Computed values

| Compound | Symmetry | Case | Method | Remark | Result | experimental value |
|---|---|---|---|---|---|---|
| AlC2Ti3 | P63/mmc | V_Al^{×} center, Al-rich | r2SCAN meta-GGA | - | formation energy 2.9 eV | - |
| N5ScTi4 | C2/m | - | r2SCAN meta-GGA | - | density 5.19 g/cm³; cohesive energy 6.66 eV/atom; states at Fermi level 0.355 per eV per atom | - |
| inverse spinel O4SnZn2 | Imma | - | r2SCAN meta-GGA | - | electronic permittivity by r2SCAN 4.07 | O4SnZn2 (Fd-3m): electronic permittivity 4.13 (film, optical reflectance) |
| CsCl-type RhZr | - | (211)-oriented surface | r2SCAN meta-GGA | - | surface energy 1.6 J/m2 | - |
| AlPdSc2 | P4/mmm | - | r2SCAN meta-GGA | - | bulk modulus 98 GPa | - |
| Cu3O12Sn4Sr | Im-3 | (310)-oriented surface | r2SCAN meta-GGA | may be polar | surface energy 1.6 J/m2 | - |
| GeIrZr | Pnma | - | r2SCAN meta-GGA | - | shear modulus 98 GPa; Young's modulus 252 GPa | - |
| Al2SbAs | P-4m2 | (110) surface | r²SCAN+rVV10 | - | surface energy 1.0 J/m2 | - |
| SnS2 | Fd-3m | interstitial Fe | r²SCAN, against HSE06's band edges | - | defect's deepest level, from the nearer band edge 1.02 eV | - |
| hexagonal GaN | - | start: r²SCAN | GW (G0W0@r²SCAN) | - | theoretical band gap 3.6 eV | band gap 3.45 eV (wurtzite, 298 K) |
| Mg2O6SbSc | R3 | (11-26)-oriented surface | r2SCAN meta-GGA | - | surface energy 1.8 J/m2 | - |
| C31Zr32 | Pm-3m | (100)-oriented surface | r2SCAN meta-GGA | - | surface energy 1.7 J/m2 | - |